{"compound": "LaLuZrGa2", "space_group": "I-4m2", "system": "at 2 gigapascals", "method": "AM05", "volume [Å³/atom]": 23.4}
{"compound": "Cu2MnSnS4", "space_group": "I-4", "method": "PBEsol", "remark": "not the ground state", "density [g/cm³]": 4.540, "mean distance to the nearest neighbour [Å]": 2.304, "lattice constant a [Å]": 5.383, "lattice constant c [Å]": 10.83, "mean distance from the Mn site to its 4 nearest neighbours [Å]": 2.353, "lab value": "Cu2MnSnS4 (tetragonal, I-42m): density 4.32 g/cm³ (X-ray density)"}
{"compound": "Mg3Cd3Se5Te", "space_group": "P3m1", "method": "vdW-DF2", "elastic constant C44 [GPa]": 11.66, "Poisson's ratio (Hill average)": 0.336, "longitudinal speed of sound in a polycrystal [km/s]": 3.704, "transverse speed of sound in a polycrystal [km/s]": 1.843, "elastic Debye temperature [K]": 195.8}
{"compound": "hexagonal magnesium boronitride", "system": "+0.8% (10-10) biaxial strain", "method": "r2SCAN", "volume [Å³/atom]": 12.5, "lab value": "unstrained Mg3BN3 (P63/mmc): volume 12.46 Å³/atom (diffraction)"}
{"compound": "CsNaOsO4", "space_group": "I-4", "system": "-1% (100) biaxial strain", "method": "HSE06", "calculated smallest direct gap [eV]": 2.647}
{"compound": "ZrPt2Se6", "space_group": "P-3m1", "method": "r2SCAN+D3(BJ)", "formation energy [eV/atom]": -0.82}
{"compound": "ScAl3N4", "space_group": "Amm2", "system": "+2% biaxial strain in the (010) plane, other dimensions held", "method": "r2SCAN", "calculated band gap [eV]": 3.34}
{"compound": "FrPdSe2", "space_group": "Cmcm", "method": "r2SCAN+D3(BJ)", "remark": "doubtful: it relaxed to a cell whose proportions differ from the given one's by over 8%", "formation energy [eV/atom]": -0.57}
{"compound": "cubic spinel germanium(IV) nitride", "system": "under uniaxial strain of -1% in the [001] direction", "method": "Hartree-Fock", "remark": "without LO-TO splitting", "highest zone-center phonon [cm-1]": 986, "lab value": "unstrained Ge3N4 (Fd-3m): highest zone-centre phonon 854 cm⁻¹ (polycrystal, Raman)"}
{"compound": "Cd2HgZnSTe3", "space_group": "Amm2", "method": "PET-OMat-S (machine-learned potential)", "remark": "without LO-TO splitting", "highest zone-center phonon [cm-1]": 223}
{"compound": "CsRb4I4Cl", "space_group": "Immm", "method": "r2SCAN", "hole mass (harmonic mean over directions) [m_e]": 1.426, "highest zone-centre vibration of the computed cell [cm⁻¹]": 104.1, "energy of mixing from CsRb4I5 and CsRb4Cl5 in the Immm structure [meV/atom]": 13.24}
{"compound": "KSr2O6I", "space_group": "R-3", "system": "+1.5% biaxial strain in the (11-20) plane, other dimensions held", "method": "LDA", "energy relative to the unstrained cell [meV/atom]": 3.141, "mean in-plane stress, positive in tension [GPa]": 2.163}
{"compound": "BaCdAsH", "space_group": "P4/nmm", "system": "using the BaMgAsH cell parameters", "method": "HSE06", "lowest optical phonon at the zone centre (negative if imaginary) [cm⁻¹]": 60.01}
{"compound": "AuSn2In", "space_group": "I4/mmm", "method": "HSE06", "remark": "doubtful", "mean Fermi velocity [10⁵ m/s]": 12.64}
{"compound": "ZnSc2SeTe3", "space_group": "P1", "method": "HSE06", "volume [Å³/atom]": 33.8}
{"compound": "Nb2WMo", "space_group": "P4/mmm", "method": "MACE-MPA-0 (machine-learned potential)", "remark": "without LO-TO splitting", "highest zone-center phonon [cm-1]": 256}
{"compound": "SnGeSi6", "space_group": "R3", "method": "GFN1-xTB (tight binding)", "volume [Å³/atom]": 20.9}
{"compound": "B7N2P4As", "space_group": "R3m", "method": "r2SCAN", "hole mass (harmonic mean over directions) [m_e]": 0.319}
{"compound": "PdMgF6", "space_group": "R-3", "method": "GW (G0W0 from r2SCAN)", "calculated band gap [eV]": 5.52}
{"compound": "AgCuMgSiSe4", "space_group": "I-4", "method": "r2SCAN+D3(BJ)-ATM", "electron effective mass [m_e]": 0.16}
{"compound": "In2Sb", "space_group": "P63/mmc", "system": "using the In2Bi cell parameters", "method": "HSE06", "remark": "doubtful", "density of states within about 0.2 eV of the Fermi level [states/eV per atom]": 0.361}
{"compound": "MgZr3", "space_group": "I4/mmm", "system": "-0.75% (001) biaxial strain", "method": "r2SCAN", "lowest optical phonon at the zone centre (negative if imaginary) [cm⁻¹]": 101.9}
{"compound": "AuPd2Sn", "space_group": "I-4m2", "method": "LDA", "density of states within about 0.2 eV of the Fermi level [states/eV per atom]": 0.393, "mean Fermi velocity [10⁵ m/s]": 7.510}
{"compound": "LaCo2SiAs", "space_group": "I4mm", "method": "r2SCAN+rVV10", "volume [Å³/atom]": 16.4}
{"compound": "Sn5Ge2Si3", "space_group": "Imm2", "system": "(100)-plane biaxial strain: -2.4%, cell clamped out of plane", "method": "GFN1-xTB (tight binding)", "energy relative to the unstrained cell [meV/atom]": 14.96, "mean in-plane stress, positive in tension [GPa]": -3.741}
{"compound": "L10 CoPt", "space_group": "P4/mmm", "system": "+1% uniaxial strain along [001]", "method": "revTPSS", "volume [Å³/atom]": 13.1, "lab value": "unstrained CoPt (P4/mmm): volume 13.34 Å³/atom (diffraction)"}
{"compound": "Heusler HfPd2Sn", "space_group": "Fm-3m", "method": "BEEF-vdW", "lowest optical phonon at the zone centre (negative if imaginary) [cm⁻¹]": 94.13}
{"compound": "ScRuCo2C", "space_group": "P4/mmm", "system": "-1% (001) biaxial strain", "method": "optB88-vdW", "volume [Å³/atom]": 11.7}
{"compound": "Pt2SeS", "space_group": "Fmmm", "method": "r2SCAN", "mean distance from Se to its 4 nearest neighbours [Å]": 2.409}
{"compound": "Nb2V3Ni", "space_group": "R-3m", "method": "r2SCAN", "density of states within about 0.2 eV of the Fermi level [states/eV per atom]": 1.147}
{"compound": "Y2SnSe4", "space_group": "C2/m", "method": "DD-RSH-CAM", "calculated smallest direct gap [eV]": 2.069}
{"compound": "Pt2Au", "space_group": "P-3m1", "method": "HSE06", "volume [Å³/atom]": 15.9}